Calculated properties

Compound	Space group	System	Method	Remark	Result	expt.
intermetallic Hf$_{2}$MnCo$_{3}$	R$\bar{3}$m	(0001) plane strained biaxially by -1.5%	PET-OMat-S (machine-learned potential)	-	volume per atom 13.5 Å³/atom	-
Hf2TaS5Te	P3m1	+0.8% biaxial strain in the (0001) plane	rVV10	-	DOS near E$_{F}$ (about ±0.2 eV) 0.401 states/eV per atom; ΔE vs. the undeformed cell 1.423 meV per atom; mean in-plane stress σ$_{∥}$ (positive = tensile) 1.167 GPa	-
cobalt nickel silicide Co$_{4}$NiSi$_{5}$	P4/m	-	r²SCAN	doubtful: it includes the strain energy of another functional's geometry	enthalpy of formation -0.30 eV atom⁻¹	-
calcium zinc oxide Ca$_{2}$ZnO$_{3}$	P$\bar{3}$m1	fixed Ca$_{2}$CdO$_{3}$ cell	LC-ωPBE	-	computed band gap 9.43 eV	-
Ag$_{3}$VSSe$_{3}$	R3m	-	BLYP	-	computed minimum vertical band gap 0.712 eV	-
SrBiSeS	R3m	-	r²SCAN	-	DOS near E$_{F}$ (about ±0.2 eV) 0.513 states/eV per atom; Fermi-surface average of v$_{F}$ 4.048 10⁵ m/s	-
Zr$_{4}$AuAsO$_{2}$	P$\bar{6}$m2	-	r²SCAN	-	DOS near E$_{F}$ (about ±0.2 eV) 0.432 states/eV per atom	-
MgMoN2	P-6m2	-	HSE	-	computed band gap 0.00 eV	-
C$_{8}$H$_{26}$Al$_{2}$N$_{4}$	P$\bar{1}$	at p = 6 GPa	DSH	-	computed band gap 6.94 eV	-
FePd7	Fm-3m	+0.75% biaxial strain in the (110) plane	r²SCAN	-	DOS near E$_{F}$ (about ±0.2 eV) 1.039 states/eV per atom; spin polarisation near the Fermi level -59.03 %; highest spin moment of any atom 3.642 μ_B; orbital magnetic moment of the most magnetic element 0.065 μ_B; ΔE vs. the undeformed cell 1.467 meV per atom; mean in-plane stress σ$_{∥}$ (positive = tensile) 2.120 GPa	-
germanium ditelluride	P4$_{1}$2$_{1}$2	-	HSE	-	volume per atom 35.2 Å³/atom	-
KGeVCl6	C2	spins parallel	GGA-PBEsol	-	length of lattice vector a 6.507 Å; lattice parameter b 11.27 Å; lattice constant c 6.742 Å; theoretical density 2.522 g/cm^3; mean NN distance 2.475 Å	-
Hf2Ge	I4/mcm	-3% uniaxial strain along [110]	GGA-PBEsol	-	ΔE vs. the undeformed cell 12.04 meV per atom; axial stress under uniaxial loading (tensile positive) -6.951 GPa	-
RuCl2F6	R-3	-	r2SCAN+D3(BJ)	-	theoretical density 3.299 g/cm^3; mean NN distance 1.870 Å	-
intermetallic SrGaBi$_{2}$	P4/mmm	-	r²SCAN	-	enthalpy of formation -0.42 eV atom⁻¹	-
FeCl2	P21	-	HSE	not the ground state	net magnetic moment μ 0.00 μB/atom	FeCl2 (R-3m): saturation moment per atom = 1.467 μB (single crystal, in a saturating field, 4.2 K, saturation magnetisation above the metamagnetic transition)